First-principles data

BiSbSe₃ (space group R3m, #160) / PET-OMAD-S (machine-learned potential) / energy of formation 0.0 eV per atom
KFeSe₂ (space group C2/c, #15), +1% isotropic strain within the (001) plane / DFT (r2SCAN) / volume 29 Å³ per atom
CdNiO₂ (space group R3̄m, #166) / BLYP / largest spin moment on one atom 1.511 μB
BiCu3S3 (space group R-3), -1.6% biaxial strain in the (0001) plane / DFT (PBEsol) / volume 18 Å³ per atom [measured: unstrained BiCu3S3 (P212121): volume = 19.26 Å³/atom (diffraction)]
Cs₃ScCl₆ (space group Fm3̄m, #225) / DFT (r2SCAN) (remark: doubtful) / hole mass (harmonic mean over directions) 3.648 m_e
LaScO₃ (space group P3m1, #156), keeping the LaLuO₃ lattice / DFT (PBEsol) / mean distance from the Sc site to its 4 nearest neighbours 2.114 Å
MgZn₂O₃ (space group Imm2, #44) / MS2 / computed smallest direct gap 1.510 eV [measured: MgZn2O3 (alloy, P63mc): band gap = 3.99 eV (film, optical transmission)]
KNbO₃ (space group P4mm, #99) / SevenNet-l3i5+D3(BJ) (machine-learned potential) / volume 13 Å³ per atom [measured: volume = 12.98 Å³/atom (diffraction)]